Computed values

zinc-blende ZnS (space group F-43m)
functional: RPBE
lattice constant a: 5.511 Å
observed: a = 5.409 Å (sphalerite, 298 K)

intermetallic ScRh3 (space group Pm-3m, no. 221)
functional: hybrid DFT (HSE06)
lattice constant a: 3.885 Å
observed: a = 3.903 Å (polycrystal)

rock-salt KBr (space group Fm-3m, no. 225)
functional: PBE+D3
isotropic shear modulus: 8.36 GPa
isotropic Young's modulus: 21.4 GPa
isotropic Poisson's ratio: 0.278
elastic constant C11: 40.0 GPa
elastic constant C12: 4.1 GPa
elastic constant C13: 4.1 GPa
observed: shear modulus 8 GPa (polycrystal, 97% dense), Young's modulus 27 GPa, Poisson's ratio 0.275 (rock salt, 300 K, Hill average of single-crystal constants, ultrasonic pulse), C11 34.5 GPa (293 K), C12 5.8 GPa (cubic, single crystal, 298 K)

monoclinic CuF2 (space group P2_1/c, no. 14)
functional: r2SCAN0
remark: in its own antiferromagnetic order
net magnetic moment: 0.00 μB per atom

SrMgF4 (strontium magnesium fluoride) (space group P2_1, no. 4)
functional: DFT-PBE
volume: 13.9 Å³ per atom
observed: volume 13.31 Å³/atom (298 K, diffraction)

K3SmAs2S8 (space group C2/c, no. 15), lattice parameters and atomic positions from r2SCAN+rVV10
functional: CAM-B3LYP
remark: 4f levels left out
theoretical least direct gap: 5.74 eV
observed: band gap 2.2 eV (UV/vis/NIR spectroscopy)

rock-salt YS (space group Fm-3m, no. 225)
functional: hybrid DFT (HSE06)
elastic constant C33: 244 GPa
elastic constant C44: 25.6 GPa
elastic constant C66: 25.6 GPa
observed: C44 30 GPa

AgIO3 (space group Pca2_1, no. 29)
functional: revTPSS
remark: it relaxed far from the starting structure
theoretical band gap: 2.33 eV
observed: band gap 3.4 eV (approximate value)

intermetallic GdPd3 (space group Pm-3m, no. 221)
functional: revPBE
volume: 18.3 Å³ per atom
observed: volume 16.98 Å³/atom (diffraction)

otavite (CdCO3)
functional: LAK
elastic constant C33: 115 GPa
elastic constant C44: 36.8 GPa
elastic constant C66: 45.9 GPa

GdCd4O(BO3)3 (space group Cm, no. 8)
functional: optB88-vdW
net magnetic moment: 0.39 μB per atom

Tl3PS4 (space group Pnma, no. 62)
functional: SCAN
volume: 27.3 Å³ per atom
observed: volume 26.53 Å³/atom (diffraction)

bixbyite In2O3 (space group Ia-3, no. 206)
functional: optB86b-vdW
lattice constant a: 10.212 Å
observed: a = 10.117 Å (C-rare earth, 298 K)

MgGa2S4 (magnesium gallium sulfide) (space group C2/c, no. 15)
functional: revPBE+D3
formation energy: -0.98 eV per atom

Sr(NO3)2 (space group Pa-3, no. 205)
functional: hybrid DFT (HSE06)
remark: of the electrons alone, at long wavelengths
refractive index: 1.53
birefringence: 0.000
observed: refractive index 1.567 (at 589.3 nm, 293 K)

tetragonal KO2
functional: r2SCANh
volume: 16.9 Å³ per atom
observed: volume 18.16 Å³/atom (diffraction)